DFT results

At the PET-OMat-S (machine-learned potential) level, AlAs3GaIn (Pm, #6) (1 + 1 superlattice) shows a volume of 26 Å³/atom.
According to PET-OMAD-S (machine-learned potential), InGaSbAs (R3m) has a volume of 28 Å³/atom.
According to GLLB-SC, Cl2Pb (P42/mnm, #136) has an electron effective mass of 0.72 m_e.
At the BLYP+D3 level, wurtzite MgSe shows a formation energy of -1.6 eV/atom. Measurements on MgSe (phase not stated) find a formation enthalpy of -272.9 kJ/mol.
At the AM05 level, N4Nb2TaV (Pmm2, #25) (2 + 2 superlattice) shows a formation energy of -1.5 eV/atom.
At the rev-vdW-DF2 level, ordered NbS0.5Se0.5Te (P3m1, #156) shows a formation energy of -0.7 eV/atom.
According to SevenNet-0 (machine-learned potential), B2CoFe (Pmn21, #31) has a volume of 8 Å³/atom.
According to DFT-PBEsol, 2H-CuGaO2 (P63/mmc, #194) has a density of 6.284 g/cm³, a mean distance to the nearest neighbour of 1.881 Å, a lattice constant a of 2.971 Å, a lattice constant c of 11.42 Å and a mean distance from Ga to its 6 nearest neighbours of 1.992 Å. As measured, CuGaO2 (R-3m) has a density of 6.034 g/cm³ (X-ray).
According to LAK, C15 HfNi2 (Fd-3m, #227) has a density of states within about 0.4 eV of the Fermi level of 0.597 states/eV per atom.
At the DFT-PBE level, BrClF4La4Sb2 (Pmm2, #25) (1 + 1 superlattice) shows a volume of 23 Å³/atom.
At the PET-OMat-S (machine-learned potential) level, AuCuPd (P2/m, #10) (1 + 1 superlattice) shows a bulk modulus of 146 GPa.
At the DFT-r2SCAN level, CoCuNi (P3m1, #156) shows a density of states within about 0.4 eV of the Fermi level of 0.894 states/eV per atom, a spin polarisation near the Fermi level of -67.31 % and a largest spin moment on one atom of 1.943 μB.
According to PBE+D3(BJ), MoSeS (Pm) (1 + 1 superlattice) has a density of 6.214 g/cm³, a mean distance to the nearest neighbour of 2.440 Å, a lattice constant a of 5.564 Å, a lattice constant b of 3.218 Å, a lattice constant c of 6.473 Å and a β of the conventional cell of 107.4 °.
At the DFT-HSE06 level, a two-dimensional crystal of CoI2 (two layers, turned 180°, I over I) (remark: doubtful: this k-mesh is coarse for a metal) shows a work function of 5.4 eV.
According to MACE-MPA-0 (machine-learned potential), Al2BiIn2P2Sb (Pm, #6) (3 + 3 superlattice) has a formation energy of -0.1 eV/atom.
At the SCAN level, Ni2Pd2SiGe3 (Pm) (1 + 1 superlattice) shows a density of states within about 0.4 eV of the Fermi level of 0.304 states/eV per atom.
At the DFT-r2SCAN level, Zr2S3Te (C2) shows a hole mass (harmonic mean over directions) of 1.310 m_e.
At the DFT-PBEsol level, In2AlNSb2 (I-4m2) (remark: doubtful: the average over energy may be far from the value at the Fermi level itself, and can even change the other way) shows a density of states within about 0.4 eV of the Fermi level of 0.280 states/eV per atom.
At the DFT-PBE level, PbFCl-type BaBrF shows a computed band gap of 4.8 eV. In experiments on it, the band gap is 8.3 eV (excitation spectrum threshold).
At the DFT-PBEsol level, FeLi4O4Zn (P-3m1, #164) (1 + 1 superlattice) (remark: doubtful) shows a formation energy of -1.6 eV/atom.
According to MACE-MPA-0 (machine-learned potential), Ti2AgLi (P4mm) has a bulk modulus of 58 GPa.
According to DFT-PBEsol, AsGa3P2 (P-4m2, #115) has a hole mass (harmonic mean over directions) of 0.170 m_e.
At the PBE+D3(BJ) level, a two-dimensional crystal of PtTe2 shows a computed smallest direct gap of 1.191 eV.
According to DFT-PBE, InGaAl4P2As4 (Pmm2) (1 + 1 superlattice) has a density of 3.850 g/cm³, a mean distance to the nearest neighbour of 2.433 Å, a lattice constant a of 4.056 Å, a lattice constant b of 12.15 Å, a lattice constant c of 5.722 Å and a mean distance from Ga to its 4 nearest neighbours of 2.472 Å.
At the LDA (VWN) level, HgZnS2 (P3m1) (remark: doubtful: the gap is so narrow that the bands may be inverted) shows an electron effective mass of 0.05 m_e.
According to DFT-PBE, a sheet of WTe2 (two layers, parallel, Te over Te) has an ionization potential of 4.7 eV.
According to PET-OMat-S (machine-learned potential), VFe2Al (Fm-3m) has a formation energy of -0.4 eV/atom.
According to SevenNet-0 (machine-learned potential), ordered In0.5Al0.5P0.5Sb0.5 (P3m1, #156) has a formation energy of -0.2 eV/atom.
At the GFN1-xTB (tight binding) level, ordered InP0.5Sb0.25As0.25 (P-4m2, #115) (1 + 1 superlattice) shows a volume of 29 Å³/atom.
At the DFT (LDA) level, a sheet of ZrSeTe (two layers, parallel, Se over Te) shows a density of states within about 0.2 eV of the Fermi level of 0.261 states/eV per atom.
According to DFT-r2SCAN, cubic GeMg2 has a formation energy of -0.4 eV/atom. When it is measured, the formation enthalpy is -120 kJ/mol (most negative of the published measurements).
At the MACE-MPA-0+D3(BJ) (machine-learned potential) level, a sheet of InSe (two layers, turned 180°, Se over In) shows a binding energy of the two layers of 0.293 J/m².